DFT results

DFT-PBE gives La₂AgZnSb₄ (P-4m2, No. 115) (-3% biaxial strain in the (001) plane) an atomic volume of 26.0 Å³ per atom.

Experiment gives unstrained Ba2CoWO6 (Fm-3m) a volume of 13.33 Å³/atom (diffraction). DFT-PBEsol predicts that double perovskite Ba₂CoWO₆ (-1.5% biaxial strain in the (001) plane) has an atomic volume of 12.8 Å³ per atom.

PET-OMat-S (machine-learned potential) predicts that HfGe₄SiN₈ (C2/m, No. 12) (-0.75% uniaxial strain along [001]) has an atomic volume of 10.5 Å³ per atom.

DFT-PBE gives PbSiGe₂ (Pmm2, No. 25) (+1.5% uniaxial strain along [100]) an atomic volume of 27.4 Å³ per atom.

DFT-PBE gives ordered Sn₀.₂₅Si₀.₇₅O₂ (Immm, No. 71) (+1.5% biaxial strain in the (010) plane) an atomic volume of 9.4 Å³ per atom.

MACE-MPA-0 (machine-learned potential) predicts that Hf2TiCrN4 (P2/m) (-1.5% biaxial strain in the (100) plane) has an atomic volume of 10.2 Å³ per atom.

PET-OMAD-S (machine-learned potential) gives Hg5Se2Te3 (Cm) an atomic volume of 32.2 Å³ per atom.

MACE-MPA-0 (machine-learned potential) predicts that ordered Na₀.₅Li₀.₅S (P3m1, No. 156) (P3m1 order with 75% unlike pairs) has an atomic volume of 19.9 Å³ per atom.

DFT (LDA) gives Pb₂HfTiO₆ (P4/mmm, No. 123) (at 10 GPa) an atomic volume of 12.1 Å³ per atom.

In experiments on LaS (Fm-3m) at ambient pressure, the volume is 25.08 Å³/atom (diffraction). PET-OMat-S (machine-learned potential) predicts that rock-salt lanthanum monosulphide (Fm-3m, No. 225) (at 3 GPa) has an atomic volume of 24.5 Å³ per atom.

DFT-PBE gives potassium trifluoronickelate (KNiF₃) (P4/mmm, No. 123) an atomic volume of 13.5 Å³ per atom.

PET-MAD-S 1.6 (machine-learned potential) predicts that Zr₄CoAu (I422, No. 97) has an atomic volume of 19.8 Å³ per atom.

MACE-MPA-0 (machine-learned potential) predicts that Y₂Sc₂InN₅ (Cm, No. 8) has an atomic volume of 13.1 Å³ per atom.

MACE-MPA-0+D3(BJ) (machine-learned potential) gives Sc₂InGaSe₆ (P-6m2, No. 187) an atomic volume of 25.2 Å³ per atom.

Experiment gives Sr2TiO4 (I4/mmm) at ambient pressure a volume of 13.58 Å³/atom (diffraction). DFT-PBE gives K2NiF4-type distrontium titanate (at 4 GPa) an atomic volume of 13.5 Å³ per atom.

PET-MAD-S 1.6+D3(BJ) (machine-learned potential) predicts that In2GaP2As (Imm2) (-0.75% biaxial strain in the (001) plane) has an atomic volume of 24.2 Å³ per atom.

DFT-PBE predicts that ordered Sn₀.₂₅Ge₀.₅Si₀.₂₅ (Cm, No. 8) (R3m order with 75% unlike pairs) has an atomic volume of 25.9 Å³ per atom.

As measured, CuAl2 (I4/mcm) has a volume of 14.96 Å³/atom (diffraction). rSCAN gives fluorite-type copper dialuminide an atomic volume of 15.7 Å³ per atom.

DFT (r2SCAN) predicts that ZnSnGe₂O₇ (C2, No. 5) has an atomic volume of 12.3 Å³ per atom.

Experiment gives Nb3Si (Pm-3m) a volume of 18.79 Å³/atom (diffraction). DFT-PBE predicts that Cr3Si-type Nb₃Si has an atomic volume of 16.7 Å³ per atom.

rev-vdW-DF2 predicts that Sc₄C₂Ge (R3m, No. 160) has an atomic volume of 18.7 Å³ per atom.

rSCAN gives Pb₂SnTiO₆ (I4mm, No. 107) an atomic volume of 12.9 Å³ per atom.

Experimentally, In (I4/mmm) has a volume of 25.49 Å³/atom (diffraction). TPSS predicts that indium metal (In) (P6/mmm, No. 191) has an atomic volume of 27.0 Å³ per atom.

In the lab, unstrained SnO2 (P42/mnm) shows a volume of 11.92 Å³/atom (diffraction). PBE+D3(BJ) predicts that rutile tin(IV) oxide (-1.6% biaxial strain in the (001) plane) has an atomic volume of 12.2 Å³ per atom.